First-principles data

Within vdW-DF-cx, γ-CuI is found to have a bulk modulus of 46 GPa. As measured, CuI (F-43m) has a bulk modulus of 36.6 GPa (powder, high-pressure neutron diffraction).
CTGS (TaGa3Ca3Si2O14) was studied in vdW-DF-cx, where its elastic constant C33 equals 219 GPa, its elastic constant C44 equals 30.8 GPa and its elastic constant C66 equals 38.1 GPa. In the lab, TaGa3Ca3Si2O14 (P321) shows a C33 of 218.3 GPa (4.2 K, ultrasonic pulse-echo), a C44 of 41.7 GPa (296 K, at constant electric field) and a C66 of 44.2 GPa (langasite type, single crystal, 298 K, resonance-antiresonance).
ZnHoCsTe3 [No. 63] was studied in B3LYP (remark: 4f levels left out), where its theoretical band gap equals 2.6 eV. Measurements on it find a band gap of 2.12 eV (orthorhombic, approximate).
Within HSE06, diopside (MgCaSi2O6) is found to have a volume of 11 Å³ per atom. Experimentally, it has a volume of 10.98 Å³/atom (diffraction).
zircon-type ScPO4 [I41/amd] was studied in LAK, where its lattice constant a equals 6.617 Å and its lattice constant c equals 5.813 Å. In the lab, it shows a = 6.574, c = 5.791 Å (zircon).
Within RPBE, Cs2TeI6 [No. 225] is found to have an energy of formation of -0.8 eV per atom.
C15 Pt2Nd was studied in r2SCAN, where its volume equals 19 Å³ per atom. When it is measured, the volume is 18.98 Å³/atom (diffraction).
Within optB86b-vdW, Bi12SiO20 [I23] is found to have an energy of formation of -1.5 eV per atom.